DFT results

tungsten trisulphide (space group P6/mmm, No. 191) was studied in PET-MAD-S 1.6 (machine-learned potential), where its mean atomic volume equals 27 Å^3/atom.
Within DFT-PBEsol, a 2D form of Cr2IBr5 (-1% biaxial strain in its plane) is found to have a maximum local spin moment of 2.741 Bohr magnetons, an E_strain of 1.160 meV/atom and an average in-plane stress (tensile positive) of -0.431 N/m.
Within optB88-vdW, B2NP (space group P-6m2) is found to have a mean atomic volume of 13 Å^3/atom.
Within DFT-PBEsol, ceria (cerium(IV) oxide) (space group Fm-3m, No. 225) (+2% biaxial strain in the (111) plane) is found to have a lowest optical phonon frequency at Γ (imaginary shown as negative) of 258.1 cm⁻¹, a ⟨ε_∞⟩ of 7.849, an isotropically averaged refractive index n(λ → ∞) of 2.802 and a double refraction (n_e − n_o) of 0.090. Experimentally, unstrained CeO2 (cubic, Fm-3m) has a refractive index of 2.2 (at 5000 nm). Experimentally, unstrained CeO2 (fluorite, Fm-3m) has an electronic permittivity of 5.31.
SrRuO3 (space group I4/mcm) was studied in DFT-PBE, where its mean atomic volume equals 12 Å^3/atom. In experiments on SrRuO3 (Pnma), the volume is 12.08 Å³/atom (diffraction).
Within DFT-PBE, sodium tetrathioarsenate (space group P-421c, No. 114) (+2.4% biaxial strain in the (100) plane) is found to have a computed band-gap energy of 1.5 eV.
Within MACE-MPA-0 (machine-learned potential), NiBi2PbO6 (space group R3, No. 146) is found to have an elastic stiffness c44 of 43.60 GPa, a Poisson's ratio from the Hill-averaged bulk and shear moduli of 0.321, an aggregate compressional wave velocity V_P of 4.023 km s⁻¹, a transverse elastic wave velocity in the polycrystal of 2.064 km s⁻¹ and a θ_D from the mean sound velocity of 284.0 K.
TiV3O8 (space group P2/m, No. 10) was studied in DFT-PBEsol, where its density of states within about 0.4 eV of the Fermi energy equals 0.476 states/eV per atom, its spin polarisation near the Fermi level equals 76.24 % and its maximum local spin moment equals 1.133 Bohr magnetons.